crystal	symmetry	case	functional	remark	result	measured
tetragonal AgFe$_8$	I4/mmm	-	GGA-PBEsol	-	volume 11.8 Å³/atom	-
trigonal MnLaSbO$_6$	P312	-2% biaxial strain in the (0001) plane	PBEsol+U	-	net magnetic moment 0.33 μB/atom	-
rhombohedral Ga$_2$Co$_4$FeMn	R3m	+2.4% biaxial strain in the (11-20) plane	r²SCAN	-	net magnetic moment 1.27 μB/atom	-
bcc Co	-	-	r2SCAN-L	-	net magnetic moment 1.79 μB/atom	saturation moment per atom 1.41 μB (bcc)
tetragonal Ga$_5$IrU	P4/mmm	-	GGA-PBEsol	-	largest spin moment on one atom 1.578 μB	-
orthorhombic MnCoO$_2$F$_2$	Cmmm	-	r2SCAN+rVV10	not the ground state; doubtful	density of states within about 0.2 eV of the Fermi level 0.288 states/eV per atom; spin polarisation near the Fermi level 11.61 %	-
Ti2Nb3Ru5	P4/mmm	-	r²SCAN	-	volume 15.2 Å³/atom	-
AlB2-type MnB$_2$	P6/mmm	-	r²SCAN	not the ground state	elastic constant C44 88.13 GPa; largest spin moment on one atom 2.895 μB; longitudinal speed of sound in a polycrystal 7.378 km/s; transverse speed of sound in a polycrystal 4.568 km/s; elastic Debye temperature 752.1 K	ordered moment 2.6 μB (for Mn, by neutron diffraction), Debye temperature 630 K (calorimetric, low temperature, acoustic modes only convention, low-temperature heat capacity)
Sn2Si11C	Imm2	-	PET-OMat-S (machine-learned potential)	-	shear modulus (Hill average) 46.58 GPa; Young's modulus (Hill average) 117.4 GPa; Poisson's ratio (Hill average) 0.260; Vickers hardness (empirical estimate) 7.034 GPa; longitudinal speed of sound in a polycrystal 6.673 km/s; transverse speed of sound in a polycrystal 3.801 km/s	-
rhombohedral BiInNa$_2$I$_6$	R3	-	GGA-PBEsol	doubtful	mean electron effective mass 0.53 m_e	-
TiCo5	F-43m	+2.25% biaxial strain in the (001) plane	GGA-PBEsol	doubtful	energy relative to the unstrained cell 10.27 meV/atom; mean in-plane stress, positive in tension 6.658 GPa	-
cubic RuNb$_3$	Pm$\bar{3}$n	-	GGA-PBEsol	-	volume 16.6 Å³/atom	-
Co2CuPtRu2Si6	Pm	-	MACE-MPA-0 (machine-learned potential)	doubtful: it relaxed to a cell whose proportions differ from the given one's by over 8%	formation energy -0.32 eV/atom	-
hexagonal PuS	P6$_3$/mmc	started as wurtzite	PBEsol+SOC	-	density of states within about 0.2 eV of the Fermi level 2.635 states/eV per atom; largest spin moment on one atom 5.025 μB; largest orbital moment on one atom, in size 2.255 μB; energy relative to the Pm-3m structure 54.01 meV/atom	-
monoclinic Al$_2$PtCo	P2$_1$	-	PBEsol+DMFT	-	largest lasting moment of a d shell in the paramagnet 0.415 μB; largest instantaneous moment of a d shell 1.386 μB; mass enhancement of the quasiparticles 1.573	-
tetragonal Na$_2$Cs$_3$Cl$_3$IBr	I$\bar{4}$m2	on the lattice of Cs3Ag2Cl3IBr	r²SCAN	-	hole mass (harmonic mean over directions) 0.920 m_e	-